Calculated properties

[DFT-PBEsol] α-NaS, (10-10) surface plane, 17.7 Å thick: electron affinity = 3.50 eV
[DFT-PBE] zinc-blende GaP (F-43m), (110) surface, 9.7 Å film: theoretical smallest direct gap = 1.700 eV [experiment: bulk GaP (zincblende, F-43m): smallest direct gap = 2.8 eV (0 K)]
[DFT-PBEsol] Al6AsP2Sb3 (Cm, monoclinic): formation energy = -0.25 eV/atom
[r²SCAN+D3(BJ)] ordered GaSe0.5S0.5 (P3m1, trigonal), sheet, number of layers: 2: hole mass (harmonic mean over directions) = 3.319 m_e
[PET-MAD-S 1.6+D3(BJ) (machine-learned potential)] orthorhombic ZnGeN2: volume = 11.2 Å³/atom [experiment: volume = 11.40 Å³/atom (diffraction)]
[PET-OMAD-S (machine-learned potential)] Ru3Pt (Pm-3m, cubic), (1 1 1) surface plane, 6.6 Å thick: surface energy = 2.34 J/m2
[MACE-MPA-0 (machine-learned potential)] Co2HfSi2 (I4/mmm, tetragonal), (1 0 0) surface plane, 7.5 Å thick: surface energy = 2.41 J/m2
[DFT-PBE] Fe6AlAsN2 (I-42m, tetragonal), (1 0 0) surface plane, 7.8 Å thick: mean distance to the nearest neighbour = 1.959 Å, distance between the film's outermost nuclei = 6.823 Å, shortest distance between two atoms = 1.784 Å
[PET-OMat-S (machine-learned potential)] ordered Mg0.25Zn0.75O (P-43m, cubic), Mg(Zn)^0 center, supercell size: 32 atoms, reference: pure elements: formation energy = -2.36 eV
[DFT-PBE] ordered K2PbPBr0.5Cl0.5 (Immm, orthorhombic) (remark: doubtful: the cell and its end members may not have kept one structure): energy of mixing from K2PbPCl and K2PbPBr in the Cmmm structure = -2.072 meV/atom
[DFT-PBE] ordered AlSe0.5S0.5, P(Se) center in a sheet, 1 out of 9: largest spin moment on one atom = 0.221 μB
[MACE-MPA-0 (machine-learned potential)] PtPdCo2Ge4 (Pm): bulk modulus = 141 GPa
[DFT-PBE] TiTaSi4 (Amm2, orthorhombic), (0 1 0) surface plane, 5.3 Å thick: density of states within about 0.2 eV of the Fermi level = 0.656 states/eV per atom
[DFT-PBE] TaNb2N3 (Cm, monoclinic), Mo(Nb) center (site 1 of 4), 1 out of 12: lattice constant a = 10.70 Å, lattice constant b = 2.911 Å, lattice constant c = 8.726 Å, mean distance from the doped site to its 6 nearest neighbours = 2.231 Å, change in volume per atom = -0.410 %
[DFT (r2SCAN)] ordered HfSn0.5Si0.25Ge0.25O4 (P-4m2, tetragonal) (remark: doubtful: the cell and its end members may not have kept one structure): energy of mixing from Hf2SnSiO8 and Hf2SnGeO8 in the I-4m2 structure = 1.012 meV/atom
[DFT (r2SCAN)] HfZrN (Pmn2_1, orthorhombic), (1 0 0) surface plane, 8.1 Å thick (remark: doubtful: it includes the strain energy of another functional's geometry): surface energy = 2.47 J/m2
[PBE+D3(BJ)] In2GaSbAs2 (P3m1, trigonal), (11-20) surface plane, 8.8 Å thick: ionization potential = 4.76 eV
[SevenNet-l3i5 (machine-learned potential)] ordered Cd0.2Mg0.5Zn0.3Te (Pm, monoclinic): shear modulus (Hill average) = 13.74 GPa, Young's modulus (Hill average) = 36.55 GPa, highest zone-centre vibration of the computed cell = 241.1 cm⁻¹, energy of mixing from CdZn4Te5 and CdMg4Te5 in the R3m structure = 4.767 meV/atom
[DFT-PBE] Cd2Zn2S3Te (P3m1): elastic constant C33 = 102.5 GPa, elastic constant C44 = 16.52 GPa, Poisson's ratio (Hill average) = 0.333
[vdW-DF-cx] Hf2Sn3S7Se3 (P3m1, trigonal) (remark: doubtful: it includes the strain energy of another functional's geometry): formation energy = -0.99 eV/atom
[DFT-PBE] Zr3ScN4 (Pm-3m, cubic), C(N) center (next to 2 Sc and 4 Zr), 1 out of 16: lattice constant a = 4.583 Å, mean distance from the doped site to its 6 nearest neighbours = 2.278 Å, change in volume per atom = 0.542 %
[DFT-PBEsol] ordered Ba0.5Sr0.5Hf0.5Ti0.5O3 (I-4, tetragonal): density = 6.947 g/cm³, mean distance to the nearest neighbour = 2.135 Å, lattice constant a = 5.691 Å, lattice constant c = 8.078 Å, mean distance from Hf to its 6 nearest neighbours = 2.067 Å, mean distance from Ti to its 6 nearest neighbours = 1.970 Å
[r²SCAN+D3(BJ)] rhombohedral Sb2Se3 (R-3m), sheet, 2 layers: theoretical smallest direct gap = 0.516 eV [experiment: bulk Sb2Se3 (Pnma): smallest direct gap = 1.22 eV]
[DFT (r2SCAN)] Hf3N4 (I-43d), neutral Hf vacancy, 28-atom cell, N-rich: formation energy = 9.15 eV